DFT results

orthorhombic Ga2ScY5O2 (Amm2, No. 38), +1.5% shear strain between [010] and [100] by r2SCAN meta-GGA => N(E) within ~0.2 eV of E_F 0.689 states/eV per atom, total energy per atom referenced to zero strain 0.795 meV/atom, τ 0.831 GPa
PdNiGe2 (P21/m), at 3 GPa by r2SCAN meta-GGA => N(E) within ~0.2 eV of E_F 0.316 states/eV per atom
hexagonal RuZr6TeSe (P-6, No. 174) by DFT-LDA => N(E) within ~0.2 eV of E_F 0.819 states/eV per atom
Ti2Ni3Cu3 (R32) by TPSS => N(E) within ~0.2 eV of E_F 0.497 states/eV per atom
tetragonal CoMn4Hf5 (P4/mmm, No. 123) by BLYP => N(E) within ~0.2 eV of E_F 1.015 states/eV per atom, near-E_F spin polarization -38.82 %, largest single-site spin moment (m_max) 0.727 Bohr magnetons
tetragonal CuAgIn5 (I4mm, No. 107) by HSE06 hybrid DFT => N(E) within ~0.2 eV of E_F 0.377 states/eV per atom
orthorhombic Co2NbB4 (Immm, No. 71) by DFT (PBEsol) => N(E) within ~0.2 eV of E_F 0.290 states/eV per atom, Voigt–Reuss–Hill shear modulus 205.5 GPa, E_VRH 504.8 GPa, Poisson's ratio (Voigt–Reuss–Hill average) 0.228, v_L (polycrystal) 8.961 km/s, transverse sound velocity v_t of the polycrystalline aggregate 5.318 km/s
SnIn2GeP4 (Fmm2), +3% biaxial strain in the (001) plane by HSE06 hybrid DFT => N(E) within ~0.2 eV of E_F 0.064 states/eV per atom
hexagonal Ni3YB2 (P6/mmm, No. 191), on the lattice of YRh3B2 by r²SCAN+rVV10 => N(E) within ~0.2 eV of E_F 0.616 states/eV per atom, largest single-site spin moment (m_max) 0.000 Bohr magnetons
tetragonal Co2AlTi (P4/mmm, No. 123) by mBEEF => N(E) within ~0.2 eV of E_F 0.309 states/eV per atom, Fermi-surface average of v_F 4.488 10⁵ m/s, near-E_F spin polarization 92.57 %, largest single-site spin moment (m_max) 0.892 Bohr magnetons; vs measured: Co2AlTi (Fm-3m): ordered moment 0.35 μB (for Co)
Ru, -0.8% biaxial strain in the (0001) plane by DFT (PBEsol) => N(E) within ~0.2 eV of E_F 0.755 states/eV per atom, Fermi-surface average of v_F 7.178 10⁵ m/s, total energy per atom referenced to zero strain 3.796 meV/atom, mean in-plane stress (negative in compression) -6.067 GPa
orthorhombic ZnPd2Ca2 (Immm, No. 71) by BLYP => N(E) within ~0.2 eV of E_F 0.413 states/eV per atom
tetragonal Rh5VNb4 (P4/mmm, No. 123), +1.5% biaxial strain in the (001) plane, other dimensions held by DFT (PBEsol) => N(E) within ~0.2 eV of E_F 0.931 states/eV per atom, mean in-plane stress (negative in compression) 7.418 GPa
monoclinic Ga2Cu2AgAu2 (C2/m, No. 12) by r²SCAN+SOC => N(E) within ~0.2 eV of E_F 0.255 states/eV per atom
ScIr2Ga4 (R-3m) by optPBE-vdW => N(E) within ~0.2 eV of E_F 0.517 states/eV per atom
hexagonal PbCuLa (P63mc, No. 186), +1.5% biaxial strain in the (10-10) plane by r2SCAN meta-GGA => N(E) within ~0.2 eV of E_F 0.213 states/eV per atom, total energy per atom referenced to zero strain 3.818 meV/atom, mean in-plane stress (negative in compression) 1.557 GPa
trigonal Fe6O (P-31m, No. 162) by HSE06 hybrid DFT => N(E) within ~0.2 eV of E_F 0.346 states/eV per atom, near-E_F spin polarization -53.96 %, largest single-site spin moment (m_max) 3.111 Bohr magnetons
rhombohedral GaPdMg2O6 (R3, No. 146) by r2SCAN meta-GGA => N(E) within ~0.2 eV of E_F 0.593 states/eV per atom
tetragonal CuNb2Ti (P4mm, No. 99) by DFT (PBEsol) => N(E) within ~0.2 eV of E_F 0.934 states/eV per atom, Fermi-surface average of v_F 3.397 10⁵ m/s
MAX-phase GaTa2C, +2% biaxial strain in the (0001) plane, other dimensions held by GAM => N(E) within ~0.2 eV of E_F 0.368 states/eV per atom, total energy per atom referenced to zero strain 15.47 meV/atom, mean in-plane stress (negative in compression) 8.672 GPa
Ag3Co3Al (R3m), spins ferromagnetic by DFT (PBEsol) => N(E) within ~0.2 eV of E_F 1.002 states/eV per atom, near-E_F spin polarization -55.90 %, largest single-site spin moment (m_max) 1.753 Bohr magnetons
tetragonal Al5Ir2Ta (I4/mmm, No. 139) by TPSS => N(E) within ~0.2 eV of E_F 0.150 states/eV per atom
monoclinic CuNiY2 (P21/m, No. 11) by DFT (PBEsol) => N(E) within ~0.2 eV of E_F 0.675 states/eV per atom
hexagonal AuMgSb (P63mc, No. 186) by WC => N(E) within ~0.2 eV of E_F 0.227 states/eV per atom
tetragonal Co5MoSi4 (P4/mmm, No. 123), on the lattice of MoRu5Si4 by rev-vdW-DF2 => N(E) within ~0.2 eV of E_F 0.605 states/eV per atom, near-E_F spin polarization 1.77 %, largest single-site spin moment (m_max) 0.787 Bohr magnetons
trigonal Al3Rh2 (P-3m1, No. 164) by LAK => N(E) within ~0.2 eV of E_F 0.560 states/eV per atom, structural energy difference relative to the I4/mmm form 72.24 meV/atom
tetragonal SnSe (I4/mmm, No. 139) by HSE06 hybrid DFT => N(E) within ~0.2 eV of E_F 0.041 states/eV per atom
orthorhombic ordered ScSe0.2S0.8 (Immm, No. 71), -1.5% uniaxial strain along [100] by HSEsol => N(E) within ~0.2 eV of E_F 0.421 states/eV per atom, total energy per atom referenced to zero strain 1.066 meV/atom, uniaxial stress (tension positive) -1.410 GPa
tetragonal BiAg2LiSe4 (I-4, No. 82) by r2SCAN meta-GGA => N(E) within ~0.2 eV of E_F 0.231 states/eV per atom
cubic PbAu2Gd (Fm-3m, No. 225) by r2SCAN meta-GGA => N(E) within ~0.2 eV of E_F 0.390 states/eV per atom, Fermi-surface average of v_F 9.069 10⁵ m/s, near-E_F spin polarization -8.99 %, Voigt–Reuss–Hill shear modulus 17.37 GPa, E_VRH 48.87 GPa, elastic constant C11 95.57 GPa
trigonal Al3Cu2 (P-3m1, No. 164), +1.6% biaxial strain in the (10-10) plane by r2SCAN meta-GGA => N(E) within ~0.2 eV of E_F 0.232 states/eV per atom, total energy per atom referenced to zero strain 4.999 meV/atom, mean in-plane stress (negative in compression) 3.466 GPa
tetragonal CuAl2 (I4/mmm, No. 139) by r²SCAN-L => N(E) within ~0.2 eV of E_F 0.341 states/eV per atom, Fermi-surface average of v_F 11.23 10⁵ m/s, structural energy difference relative to the I4/mcm form 48.28 meV/atom